DFT results

| Crystal | Space group | Case | Theory | Calculated bandgap energy [eV] | experimental value |
|---|---|---|---|---|---|
| cooperite (PtS) | - | -2% biaxial strain parallel to (001) | PBE | 0.31 | unstrained PtS (tetragonal, B17, P42/mmc): optical gap 0.8 eV (polycrystal) |
| α-Sn | Fd-3m, cubic | (001) biaxial strain, ε∥ = -3%, ε⊥ = 0 | r2SCAN | 0.00 | unstrained Sn (α, Fd-3m): band gap 0.0 eV (300 K) |
| HfVCSi | P4/mmm, tetragonal | - | PBEsol | 0.00 | - |
| ordered Ge0.5Sn0.5C | P-4m2, tetragonal | - | HSE06@PBE | 2.06 | - |
| zinc-blende AlAs | F-43m | -3% uniaxial strain along [111] | GW (G0W0 from PBE) | 1.79 | unstrained AlAs (F-43m): band gap 2.16 eV (approximate) |
| YScIn2N4 | P4mm, tetragonal | - | HSEsol | 1.57 | - |
| CsBr2F | P4/mmm, tetragonal | +2% biaxial strain parallel to (001) | HSE06@PBE | 3.14 | - |
| AlN | - | +2% biaxial strain parallel to (0001) | GW (G0W0 from PBE) | 5.36 | unstrained AlN (P63mc): band gap 6.02 eV (298 K, direct) |
| rhombohedral Al4C3 | - | under 12 GPa | PBE | 1.46 | Al4C3 (R-3m) at ambient pressure: band gap 2.3 eV (single crystal, optical absorption) |
| hexagonal diamond Si | P63/mmc | at 4 GPa | GW (G0W0 from PBE) | 0.81 | Si (4-layer polytype, P63/mmc) at ambient pressure: band gap 1.2 eV (optical transmission) |
| PtSnO2 | R-3m | on the lattice of PtCoO2 | PBE | 0.00 | - |
| B2 CsI | - | - | PBE | 3.88 | band gap 6.4 eV (host lattice of activated phosphor) |
| zinc-blende BeSe | F-43m, cubic | - | GW (G0W0 from PBEsol) | 3.65 | band gap 4.2 eV |
| ordered In0.5Al0.5N | P3m1, trigonal | - | r2SCAN | 1.38 | In0.5Al0.5N (alloy, wurtzite, P63mc): optical gap 2.56 eV (film, sputtered on sapphire, degenerate n-type 10^20-10^21 cm-3, Burstein-Moss shifted) |
| antifluorite Rb2Se | - | - | GW (G0W0 from PBE) | 3.30 | - |
| antifluorite K2Te | - | -2% biaxial strain parallel to (001) | HSE06 | 2.93 | - |
| antifluorite Na2O | - | - | GW (G0W0 from PBE) | 3.76 | - |
| antifluorite Rb2Te | Fm-3m, cubic | uniaxial strain ε = -2% along [001] | PBE | 1.91 | unstrained Rb2Te (phase not stated): band gap 3.3 eV |
| Li3AgCl4 | Pm-3m, cubic | - | r2SCAN+D3(BJ) | 2.29 | - |
| ordered Hf0.75Ti0.25N | Pm-3m, cubic | - | r2SCAN | 0.00 | - |
| rhombohedral KNbO3 | R3m | at 4 GPa | HSE06@PBE | 3.85 | - |
| TiAl3 | I4/mmm, tetragonal | using the VAl3 cell parameters | PBEsol | 0.00 | unstrained TiAl3 (phase not stated): band gap 0 eV (metallic, no gap) |
| α-GeTe | R3m | - | PBE0@PBE | 1.12 | optical gap 0.5 eV |
| hexagonal Li3P | - | (0001) biaxial strain, ε∥ = +2%, ε⊥ = 0 | PBEsol+D3 | 0.65 | - |